Simulation summary

## C3H6CdO6 (C2/c)
r2SCAN+rVV10 results
volume: 9.6 Å^3/atom
expt.: volume 9.90 Å³/atom (293 K, diffraction)

## MgCo6Ge6 (Immm)
r²SCAN results
volume: 12.8 Å^3/atom
expt.: MgCo6Ge6 (P6/mmm): volume 13.27 Å³/atom (diffraction)